Calculated properties

TeCrO6 (Pm) / hybrid DFT (HSE06) / calculated band gap 2.37 eV
YSc4N5(110) surface (I4/mmm), d_slab = 9.1 Å / DFT (PBEsol) / calculated band gap 0.00 eV
SrCaHgSn (I-4m2) / HSE06@PBE / calculated band gap 0.48 eV
PbSnI6 (R3) / HSE03 / calculated band gap 1.09 eV
SnBiSbTe4 (C2/m) / HSE06@PBE / calculated band gap 0.37 eV
PdFe(11-20) surface (R-3m), d_slab = 5.4 Å / DFT (PBE) / calculated band gap 0.00 eV
Zr3TeS2 (R32) / hybrid DFT (HSE06) / calculated band gap 0.00 eV
paraguanajuatite (bismuth(III) selenide), free-standing 2D crystal, 2-layer-thick film / PBE+D3(BJ) / calculated band gap 0.49 eV; vs lab value: Bi2Se3 (tetradymite-type layered, R-3m): optical gap = 0.63 eV (few layers, film, 3 layers, optical absorption)
InN (F-43m), (110) surface, 7.1 Å film / hybrid DFT (HSE06) / calculated band gap 1.38 eV; vs lab value: bulk InN (zincblende, F-43m): band gap = 0.61 eV (direct)
Nb2O5 (P21/m), sheet, 2 layers / HSE06@PBE / calculated band gap 4.68 eV; vs lab value: bulk Nb2O5 (phase not stated): band gap = 3.48 eV
Si4Ge3C (P3m1) / GFN1-xTB (tight binding) / calculated band gap 0.00 eV
Cs4RbCa2As3 (I4/mmm) / AM05 / calculated band gap 0.36 eV
Sr-122(101) surface (I4/mmm), d_slab = 7.4 Å / DFT (PBE) (remark: doubtful) / calculated band gap 0.00 eV
Na2Zn2S3(010) surface (P21/c), d_slab = 3.5 Å / DFT (PBEsol) / calculated band gap 2.59 eV; vs lab value: bulk Na2Zn2S3 (C2/c): band gap = 3.6 eV (powder, diffuse reflectance)
AgAl4(100) surface (C2/m), d_slab = 8.2 Å / DFT (PBEsol) / calculated band gap 0.00 eV
In2GaP2As (Cm) / HSE06@PBE / calculated band gap 0.85 eV